First-principles data

[HSE06 hybrid DFT] VCr₄Te₈ (P3̄m1), substitutional Br impurity at the Te site (Br_Te) (4-fold site), 1 of 16 replaced: DOS near EF (about ±0.4 eV) = 0.228 states/eV per atom, spin polarization ratio near the Fermi energy = 52.23 %, net μ_spin per cell = 27.84 Bohr magnetons, largest single-site spin moment (m_max) = 3.522 Bohr magnetons
[vdW-DF2] CaGa2Sn (Pnma), Mg substituting for Sn, 1 in 8: DOS near EF (about ±0.4 eV) = 0.291 states/eV per atom
[TM] HfPtNiZn (F-43m), Ti substituting for Hf, 12.5% Ti: DOS near EF (about ±0.4 eV) = 0.623 states/eV per atom
[DFT (PBEsol)] BaLa4FeCu4O13 (P4/m), neutral O vacancy (next to 2 Fe), 46-atom cell: DOS near EF (about ±0.4 eV) = 0.244 states/eV per atom, spin polarization ratio near the Fermi energy = -25.77 %, largest single-site spin moment (m_max) = 2.828 Bohr magnetons
[r2SCAN+SOC] Si₂CGe (Pmc2₁), neutral antisite Ge on the Si sublattice (Ge_Si) (site 3 of 4), 32 atoms per supercell: DOS near EF (about ±0.4 eV) = 0.068 states/eV per atom
[DFT (PBEsol)] Ni₂Rh₃ (I4/mmm), neutral vacant Rh site (Va_Rh) (next to 4 Ni and 8 Rh), 25 atoms per supercell (remark: doubtful: the cells may be in different spin or electronic states, so their differences needn't come from the stated change): DOS near EF (about ±0.4 eV) = 1.736 states/eV per atom
[DFT-LDA] AlB2-type chromium diboride: DOS near EF (about ±0.4 eV) = 0.841 states/eV per atom, spin polarization ratio near the Fermi energy = 15.17 %, largest single-site spin moment (m_max) = 0.199 Bohr magnetons; vs observed: ordered moment 0.5 μB (for Cr, in a cycloidal order, by neutron scattering, on a very thin sample)
[HISS] In₂Ag₃Au (P3m1), substitutional Cd impurity at the Ag site (Cd_Ag) (site 4 of 6), 1 of 24 replaced: DOS near EF (about ±0.4 eV) = 0.275 states/eV per atom
[r2SCAN+D4+SOC] Al₂Zn₃Ag₂ (C2/m), neutral B at an interstitial site (Bᵢ), 28 atoms per supercell: DOS near EF (about ±0.4 eV) = 0.296 states/eV per atom
[HSE06 hybrid DFT] Mg2Sc3Ag3 (P-1), neutral Ag-on-Mg antisite, 32-atom cell: DOS near EF (about ±0.4 eV) = 0.543 states/eV per atom
[r2SCAN meta-GGA] MoTiW₂Si₄ (Pmm2), substitutional Zr impurity at the W site (Zr_W) (site 3 of 4), 1 of 8 replaced: DOS near EF (about ±0.4 eV) = 0.454 states/eV per atom
[SCAN] InAl2P2Sb (P3m1), Si substituting for P (next to 3 Al and 1 In), 12.5% Si: DOS near EF (about ±0.4 eV) = 0.085 states/eV per atom